wurtzite silver iodide by PBEsol -> unit-cell edge length a 4.560 Å, lattice constant c 7.452 Å, volumetric mass density 5.810 g cm⁻³, average nearest-neighbour interatomic distance 2.792 Å; vs observed: a = 4.58, c = 7.494 Å (wurtzite, 298 K), density = 5.67 g/cm³ (β, wurtzite)
Re3B [Cmcm, No. 63], at a pressure of 6 GPa by PBE -> unit-cell edge length a 2.888 Å, cell parameter along the b axis 9.352 Å, lattice constant c 7.302 Å, volumetric mass density 19.18 g cm⁻³, average nearest-neighbour interatomic distance 2.223 Å, min. Re–1NN distance 2.208 Å; vs observed: Re3B (Cmcm): a = 2.89, b = 9.313, c = 7.258 Å (diffraction, on the paper's own axes); Re3B (Cmcm) at ambient pressure: density = 19.355 g/cm³ (X-ray)
cubic perovskite lanthanum aluminate by PBE -> unit-cell edge length a 3.819 Å, volumetric mass density 6.374 g cm⁻³, average nearest-neighbour interatomic distance 2.068 Å; vs observed: a = 3.79 Å (perovskite, cubic perovskite cell); LaAlO3 (rhombohedral perovskite, R-3c): density = 6.51 g/cm³
TiWAl [P-6m2] by PBEsol -> unit-cell edge length a 4.497 Å, lattice constant c 2.666 Å, volumetric mass density 9.202 g cm⁻³, average nearest-neighbour interatomic distance 2.619 Å
Ag5CrF8 [R-3m, No. 166] by PBE+U -> unit-cell edge length a 6.711 Å, lattice constant c 18.60 Å
In2AlAs2Sb [Imm2] by PBEsol -> unit-cell edge length a 4.300 Å, cell parameter along the b axis 4.330 Å, lattice constant c 18.27 Å, volumetric mass density 5.156 g cm⁻³, average nearest-neighbour interatomic distance 2.598 Å, min. Sb–1NN distance 2.644 Å
SrNi2Ge2 [I4/mmm, No. 139] by PBEsol -> unit-cell edge length a 4.131 Å, lattice constant c 10.18 Å, volumetric mass density 6.694 g cm⁻³, average nearest-neighbour interatomic distance 2.532 Å; vs observed: a = 4.181, c = 10.251 Å (powder XRD)
HfZr2TaSi4 [Pmmm, No. 47], at a pressure of 1.5 GPa by PBEsol -> unit-cell edge length a 3.776 Å, cell parameter along the b axis 4.650 Å, lattice constant c 7.589 Å, volumetric mass density 8.153 g cm⁻³, average nearest-neighbour interatomic distance 2.661 Å, min. Zr–1NN distance 2.702 Å
Sn2Ge5Si [Pm, No. 6], under uniaxial strain of +1.5% in the [100] direction by PBEsol -> unit-cell edge length a 7.286 Å, cell parameter along the b axis 4.115 Å, lattice constant c 13.55 Å, volumetric mass density 5.138 g cm⁻³, average nearest-neighbour interatomic distance 2.499 Å, min. Ge–1NN distance 2.442 Å
CoZnO3 [R-3] by PBEsol -> unit-cell edge length a 4.884 Å, lattice constant c 13.51 Å, volumetric mass density 6.150 g cm⁻³, average nearest-neighbour interatomic distance 1.878 Å, min. O–1NN distance 1.855 Å, maximum distance from O to its first-shell neighbors 1.967 Å
Cr3Mn3Ni16Si7 [P1, No. 1] by PBE -> unit-cell edge length a 7.828 Å, cell parameter along the b axis 7.829 Å, lattice constant c 7.830 Å
LiC [Immm, No. 71], +1.5% (001) biaxial strain by PBEsol -> unit-cell edge length a 3.642 Å, cell parameter along the b axis 4.904 Å, lattice constant c 5.311 Å, volumetric mass density 1.327 g cm⁻³, average nearest-neighbour interatomic distance 1.740 Å, min. Li–1NN distance 2.220 Å; vs observed: LiC (Immm): a = 3.656, b = 4.834, c = 5.442 Å (single crystal, powder X-ray diffraction, on the paper's own axes); unstrained LiC (orthorhombic, Immm): density = 1.3 g/cm³
HfNiGe2 [Pmc21] by PBE -> unit-cell edge length a 3.128 Å, cell parameter along the b axis 6.739 Å, lattice constant c 6.286 Å, volumetric mass density 9.585 g cm⁻³, average nearest-neighbour interatomic distance 2.508 Å, min. Ni–1NN distance 2.410 Å
cadmium chloride [R-3m, No. 166] by r²SCAN+D3(BJ) -> unit-cell edge length a 3.842 Å, lattice constant c 17.38 Å, volumetric mass density 4.112 g cm⁻³, average nearest-neighbour interatomic distance 2.642 Å, min. Cl–1NN distance 2.642 Å, maximum distance from Cl to its first-shell neighbors 2.642 Å; vs observed: a = 3.854, c = 17.46 Å (hexagonal), density = 4.047 g/cm³ (298 K, specific gravity)
Fe3CoB2 [Fmm2] by PBE -> unit-cell edge length a 4.211 Å, cell parameter along the b axis 7.085 Å, lattice constant c 7.147 Å, volumetric mass density 7.727 g cm⁻³, average nearest-neighbour interatomic distance 2.136 Å, min. Co–1NN distance 2.140 Å
AlSc4N5 [R-3m] by r²SCAN -> unit-cell edge length a 3.125 Å, lattice constant c 38.14 Å, volumetric mass density 4.275 g cm⁻³, average nearest-neighbour interatomic distance 2.198 Å, min. Al–1NN distance 2.126 Å, maximum distance from Al to its first-shell neighbors 2.126 Å
MnFeNi6 [P4/mmm], +1.6% biaxial strain in the (001) plane by PBE -> unit-cell edge length a 5.108 Å, lattice constant c 3.497 Å, volumetric mass density 8.424 g cm⁻³, average nearest-neighbour interatomic distance 2.505 Å, min. Fe–1NN distance 2.497 Å, maximum distance from Fe to its first-shell neighbors 2.554 Å
Sc2AlN3 [C2/c] by PBEsol -> unit-cell edge length a 5.309 Å, cell parameter along the b axis 9.282 Å, lattice constant c 5.316 Å, volumetric mass density 4.257 g cm⁻³, average nearest-neighbour interatomic distance 2.125 Å, β (conventional cell) 108.8 deg
TaNbC2 [R-3m, No. 166], under uniaxial strain of +2% in the [11-20] direction by PBEsol -> unit-cell edge length a 3.150 Å, lattice constant c 15.32 Å, volumetric mass density 11.14 g cm⁻³, average nearest-neighbour interatomic distance 2.214 Å, min. Nb–1NN distance 2.228 Å, maximum distance from Nb to its first-shell neighbors 2.247 Å
ScMn8Al4 [C2, No. 5] by PBE -> unit-cell edge length a 9.779 Å, cell parameter along the b axis 8.604 Å, lattice constant c 4.659 Å, β (conventional cell) 118.4 deg
Sr2BiNbO6 [Pmm2] by PBEsol -> unit-cell edge length a 3.975 Å, cell parameter along the b axis 7.832 Å, lattice constant c 5.353 Å, volumetric mass density 5.711 g cm⁻³, average nearest-neighbour interatomic distance 2.081 Å
InZnSiN3 [Cc, No. 9], +2.4% (001) biaxial strain by r²SCAN -> unit-cell edge length a 9.983 Å, cell parameter along the b axis 5.776 Å, lattice constant c 5.090 Å, volumetric mass density 5.665 g cm⁻³, average nearest-neighbour interatomic distance 1.866 Å, min. In–1NN distance 2.145 Å
Hf5N5O2 [C2/m, No. 12], +0.8% (001) biaxial strain by PBE -> unit-cell edge length a 10.49 Å, cell parameter along the b axis 3.093 Å, lattice constant c 9.070 Å, volumetric mass density 11.65 g cm⁻³, average nearest-neighbour interatomic distance 2.179 Å, min. Hf–1NN distance 2.114 Å
α-Zr [P63/mmc] by PBE -> unit-cell edge length a 3.232 Å, lattice constant c 5.170 Å, volumetric mass density 6.477 g cm⁻³, average nearest-neighbour interatomic distance 3.188 Å; vs observed: a = 3.22 Å (hcp, 298 K), density = 6.51 g/cm³